Computed values

With PBEsol, we obtain for Cu₅PtNi₂ (space group I4/mmm) a C33 of 238.7 GPa, a C44 of 110.5 GPa, a VRH Poisson's ratio of 0.347, a longitudinal sound velocity v_l (polycrystalline) of 5.063 km/s, a transverse wave speed c_T in a polycrystalline solid of 2.453 km/s and a Θ_D (elastic) of 362.9 K.
Calculations on NiVSb₂ (space group P6₃/mmc) with r2SCAN yield a C33 of 198.4 GPa, a C44 of 87.64 GPa, a VRH Poisson's ratio of 0.287, a longitudinal sound velocity v_l (polycrystalline) of 4.988 km/s, a transverse wave speed c_T in a polycrystalline solid of 2.727 km/s and a Θ_D (elastic) of 343.4 K.
Calculations on Ba₂BiI (space group P4/mmm) with WC yield a C33 of 99.32 GPa, a C44 of 4.99 GPa, a VRH Poisson's ratio of 0.312, a longitudinal sound velocity v_l (polycrystalline) of 2.839 km/s, a transverse wave speed c_T in a polycrystalline solid of 1.484 km/s and a Θ_D (elastic) of 141.6 K.
Calculations on CoRu₈ (space group I4/mmm) with PBEsol yield a C33 of 517.6 GPa, a C44 of 258.3 GPa, a VRH Poisson's ratio of 0.250, a longitudinal sound velocity v_l (polycrystalline) of 6.997 km/s, a transverse wave speed c_T in a polycrystalline solid of 4.038 km/s and a Θ_D (elastic) of 567.3 K.
Calculations on Rh₃Al₃Si (space group R3̄m) with PBEsol yield a C33 of 305.4 GPa, a C44 of 59.59 GPa, a VRH Poisson's ratio of 0.335, a longitudinal sound velocity v_l (polycrystalline) of 6.319 km/s, a transverse wave speed c_T in a polycrystalline solid of 3.150 km/s and a Θ_D (elastic) of 433.0 K.
Calculations on TaCu2Al5 (space group I4/mmm) (at 6 GPa) with HSE06 yield a C33 of 169.2 GPa, a C44 of 110.7 GPa, a VRH Poisson's ratio of 0.276, a longitudinal sound velocity v_l (polycrystalline) of 6.218 km/s, a transverse wave speed c_T in a polycrystalline solid of 3.460 km/s and a Θ_D (elastic) of 476.2 K.
Calculations on In₄AlP₃As₂ (space group I4̄m2) (at the lattice parameters of In₄AlP₃Sb₂) with r2SCAN yield a C33 of 72.93 GPa, a C44 of 41.09 GPa, a VRH Poisson's ratio of 0.191, a longitudinal sound velocity v_l (polycrystalline) of 4.483 km/s, a transverse wave speed c_T in a polycrystalline solid of 2.770 km/s and a Θ_D (elastic) of 298.8 K.
In experiments on unstrained AgGaS2 (I-42d), the Poisson's ratio is 0.37 and the Debye temperature is 255 K (T → 0 K). With r2SCAN, we obtain for AGS (space group P4̄m2) (at the lattice parameters of AgGaSe₂) a C33 of 54.47 GPa, a C44 of 24.03 GPa, a VRH Poisson's ratio of 0.221, a longitudinal sound velocity v_l (polycrystalline) of 3.892 km/s, a transverse wave speed c_T in a polycrystalline solid of 2.329 km/s and a Θ_D (elastic) of 263.1 K.
With PBEsol, we obtain for MgFeC₂O₆ (space group R3̄) a C33 of 145.8 GPa, a C44 of 46.90 GPa, a VRH Poisson's ratio of 0.314, a longitudinal sound velocity v_l (polycrystalline) of 7.244 km/s, a transverse wave speed c_T in a polycrystalline solid of 3.774 km/s and a Θ_D (elastic) of 596.5 K.
Calculations on KHCl₂ (space group R3̄m) (at the lattice parameters of KHBr₂) with r2SCAN yield a C33 of 15.60 GPa, a C44 of 2.50 GPa, a VRH Poisson's ratio of 0.196, a longitudinal sound velocity v_l (polycrystalline) of 2.507 km/s, a transverse wave speed c_T in a polycrystalline solid of 1.542 km/s and a Θ_D (elastic) of 152.8 K.
With r2SCAN, we obtain for TiCoNiAl (space group P4₂22) a C33 of 219.6 GPa, a C44 of 106.5 GPa, a VRH Poisson's ratio of 0.352, a longitudinal sound velocity v_l (polycrystalline) of 6.410 km/s, a transverse wave speed c_T in a polycrystalline solid of 3.064 km/s and a Θ_D (elastic) of 443.8 K.
Calculations on Mo2Ru (space group P-3m1) with r2SCAN yield a C33 of 438.0 GPa, a C44 of 80.68 GPa, a VRH Poisson's ratio of 0.373, a longitudinal sound velocity v_l (polycrystalline) of 5.960 km/s, a transverse wave speed c_T in a polycrystalline solid of 2.679 km/s and a Θ_D (elastic) of 364.4 K.
Calculations on LaBiCu₂O₄ (space group P3̄m1) with HSE06 yield a C33 of 187.5 GPa, a C44 of 11.34 GPa, a VRH Poisson's ratio of 0.380, a longitudinal sound velocity v_l (polycrystalline) of 4.650 km/s, a transverse wave speed c_T in a polycrystalline solid of 2.046 km/s and a Θ_D (elastic) of 264.1 K.
In the lab, TiSi2 (Fddd) shows a Poisson's ratio of 0.24, a longitudinal speed of sound of 8.63 km/s (at room temperature, from the elastic constants, on a single crystal), a transverse speed of sound of 5.34 km/s (at room temperature, from the elastic constants, on a single crystal) and a Debye temperature of 727 K (single crystal, from elastic constants, Hill average of Nakamura's measured single-crystal elastic constants). Calculations on hexagonal C40 titanium disilicide with PBEsol yield a C33 of 418.9 GPa, a C44 of 89.75 GPa, a VRH Poisson's ratio of 0.186, a longitudinal sound velocity v_l (polycrystalline) of 8.771 km/s, a transverse wave speed c_T in a polycrystalline solid of 5.447 km/s and a Θ_D (elastic) of 744.0 K.
Calculations on RbBeAs (space group P6₃/mmc) (at the lattice parameters of RbBeP) with HSE06 yield a C33 of 95.65 GPa, a C44 of 21.14 GPa, a VRH Poisson's ratio of 0.242, a longitudinal sound velocity v_l (polycrystalline) of 5.022 km/s, a transverse wave speed c_T in a polycrystalline solid of 2.931 km/s and a Θ_D (elastic) of 343.6 K.
Calculations on MgHfN₂ (space group P3m1) with r2SCAN yield a C33 of 375.9 GPa, a C44 of 35.00 GPa, a VRH Poisson's ratio of 0.318, a longitudinal sound velocity v_l (polycrystalline) of 6.073 km/s, a transverse wave speed c_T in a polycrystalline solid of 3.138 km/s and a Θ_D (elastic) of 451.6 K.
Calculations on TaPt₂SSe₅ (space group P3m1) with r2SCAN+rVV10 yield a C33 of 29.30 GPa, a C44 of 15.40 GPa and a VRH Poisson's ratio of 0.245.
With HSE06+D3(BJ), we obtain for NbWMoS₆ (space group P3m1) a C33 of 81.37 GPa, a C44 of 29.44 GPa and a VRH Poisson's ratio of 0.206.
Calculations on MgScAl6 (space group P4/mmm) with r2SCAN yield a C33 of 157.7 GPa, a C44 of 61.08 GPa, a VRH Poisson's ratio of 0.222, a longitudinal sound velocity v_l (polycrystalline) of 7.610 km/s, a transverse wave speed c_T in a polycrystalline solid of 4.548 km/s and a Θ_D (elastic) of 580.7 K.
Measurements on Y2O3 (Ia-3) find a Poisson's ratio of 0.3, a longitudinal speed of sound of 6.88 km/s (at room temperature, by a pulse-echo method, on a polycrystal) and a transverse speed of sound of 3.712 km/s (polycrystal, 99.7% dense, ultrasonic). Measurements on Y2O3 (cubic, Ia-3) find a Debye temperature of 465 K (single crystal). With HSE06, we obtain for A-type Y2O3 (space group P-3m1) a C33 of 184.7 GPa, a C44 of 86.69 GPa, a VRH Poisson's ratio of 0.352, a longitudinal sound velocity v_l (polycrystalline) of 6.250 km/s, a transverse wave speed c_T in a polycrystalline solid of 2.987 km/s and a Θ_D (elastic) of 420.5 K.
With PBEsol, we obtain for La₃AuN₃ (space group P4/mmm) a C33 of 307.1 GPa, a C44 of 54.85 GPa, a VRH Poisson's ratio of 0.280, a longitudinal sound velocity v_l (polycrystalline) of 5.023 km/s, a transverse wave speed c_T in a polycrystalline solid of 2.778 km/s and a Θ_D (elastic) of 352.1 K.
Calculations on Ga₆Se₅S (space group P3m1) with rev-vdW-DF2 yield a C33 of 32.18 GPa, a C44 of 9.63 GPa, a VRH Poisson's ratio of 0.243 and a hole eff. mass (directional harmonic avg.) of 0.241 m_e.
With HSE06, we obtain for BaTiP₂ (space group R3̄m) (at the lattice parameters of BaHfP₂) a C33 of 122.7 GPa, a C44 of 44.03 GPa, a VRH Poisson's ratio of 0.214, a longitudinal sound velocity v_l (polycrystalline) of 4.995 km/s, a transverse wave speed c_T in a polycrystalline solid of 3.012 km/s and a Θ_D (elastic) of 341.4 K.
With PBEsol, we obtain for RuCoCu₂Al₆ (space group P3m1) a C33 of 287.7 GPa, a C44 of 76.66 GPa, a VRH Poisson's ratio of 0.254, a longitudinal sound velocity v_l (polycrystalline) of 6.793 km/s, a transverse wave speed c_T in a polycrystalline solid of 3.900 km/s and a Θ_D (elastic) of 529.7 K.
Calculations on KNi₂S₂ (space group I4/mmm) with PBEsol yield a C33 of 60.31 GPa, a C44 of 24.62 GPa, a VRH Poisson's ratio of 0.276, a longitudinal sound velocity v_l (polycrystalline) of 4.520 km/s, a transverse wave speed c_T in a polycrystalline solid of 2.515 km/s and a Θ_D (elastic) of 323.3 K.
Calculations on CaRuC (space group P4/nmm) with PBEsol yield a C33 of 65.20 GPa, a C44 of 16.27 GPa, a VRH Poisson's ratio of 0.216, a longitudinal sound velocity v_l (polycrystalline) of 4.884 km/s, a transverse wave speed c_T in a polycrystalline solid of 2.938 km/s and a Θ_D (elastic) of 365.7 K.
Calculations on Cs₂CeBr₆ (space group P3̄m1) with HSE06 yield a C33 of 12.30 GPa, a C44 of 1.28 GPa and a VRH Poisson's ratio of 0.333.
With PBEsol, we obtain for Tl₂CdPbS₄ (space group I4̄2m) a C33 of 83.73 GPa, a C44 of 9.96 GPa, a VRH Poisson's ratio of 0.309, a longitudinal sound velocity v_l (polycrystalline) of 2.634 km/s, a transverse wave speed c_T in a polycrystalline solid of 1.385 km/s and a Θ_D (elastic) of 157.7 K.
With PBEsol, we obtain for Cd2RhAl3 (space group R-3m) (at 10 GPa) a C33 of 284.6 GPa, a C44 of 63.75 GPa, a VRH Poisson's ratio of 0.317, a longitudinal sound velocity v_l (polycrystalline) of 5.657 km/s, a transverse wave speed c_T in a polycrystalline solid of 2.929 km/s and a Θ_D (elastic) of 391.5 K.
With r2SCAN, we obtain for TaNb₂WCo₈ (space group P3m1) a C33 of 466.9 GPa, a C44 of 79.87 GPa, a VRH Poisson's ratio of 0.316, a longitudinal sound velocity v_l (polycrystalline) of 6.058 km/s, a transverse wave speed c_T in a polycrystalline solid of 3.144 km/s and a Θ_D (elastic) of 454.9 K.
Calculations on Zr₆C (space group P3̄1m) with HSE06 yield a C33 of 201.8 GPa, a C44 of 60.94 GPa, a VRH Poisson's ratio of 0.248, a longitudinal sound velocity v_l (polycrystalline) of 5.558 km/s, a transverse wave speed c_T in a polycrystalline solid of 3.216 km/s and a Θ_D (elastic) of 383.9 K.
With PBEsol, we obtain for Sc3Co2Zn (space group P4/mmm) (remark: not the ground state; doubtful) a C33 of 147.3 GPa, a C44 of 54.01 GPa, a VRH Poisson's ratio of 0.317, a longitudinal sound velocity v_l (polycrystalline) of 5.507 km/s, a transverse wave speed c_T in a polycrystalline solid of 2.853 km/s and a Θ_D (elastic) of 379.9 K.